compound, symmetry, system, method, remark, ionization potential [eV], measured
ordered Al0.5Ga0.5N, #115, "(100)-oriented surface, 4.7 Å thin film", r²SCAN+D3(BJ), -, 5.50, -
monoclinic O2Zr, -, "(010)-oriented surface, 5.2 Å thin film", GGA-PBEsol, -, 3.80, -
BiRb3, #194, "(0001)-oriented surface, 17.4 Å thin film", WC, -, 1.41, -
beta-CSi, -, "(110)-oriented surface, 6.2 Å slab, dangling bonds saturated with H", HSE06, -, 5.81, -
Al4As2PSb, #156, "(11-20)-oriented surface, 10.2 Å thin film", r²SCAN+D3(BJ), -, 5.21, -
Na2O4Se, #70, "(010)-oriented surface, 10.4 Å thin film", GGA-PBE, -, 7.10, -
ordered Si0.5Ge0.25Sn0.25, #156, "(11-20)-oriented surface, 4.1 Å slab, dangling bonds saturated with H", rVV10, -, 5.54, -
ZnSe, -, "(10-10) film, about 10 Å thick, with O for the outermost Se", PBE0@PBE, -, 6.60, -
SnGeSSe3, Pm, "sheet, 1 layer", SCAN, doubtful, 6.01, -
SnSiO4, C2221, "(110) surface, 10.2 Å film", PBE+D3, -, 8.58, -
GeS2, #154, "(10-11)-oriented surface, 8.0 Å thin film", HSE06, -, 6.88, -
BaSnS2, -, "(010) film, about 12 Å thick, with Ca for the outermost Ba", r²SCAN+rVV10, -, 4.52, -
CuPt-type In0.5Ga0.5P, -, "(11-20)-oriented surface, 6.0 Å thin film", r²SCAN, -, 5.51, -
ordered GeS0.5Se0.5, #11, "2D sheet, 2-layer stack", LDA, -, 4.94, "GeS0.5Se0.5 (alloy, Pnma): ionisation energy 5.6 eV (XPS)"
chalcopyrite AgGaS2, I-42d, "(110) surface, 10.2 Å film", HSE06+D3(BJ)-ATM, -, 6.68, -
GeSSe, #156, "2D sheet, 2-layer stack", HSE06, "doubtful: the step to a band edge, which was taken from another method's bands, may not hold here", 6.46, -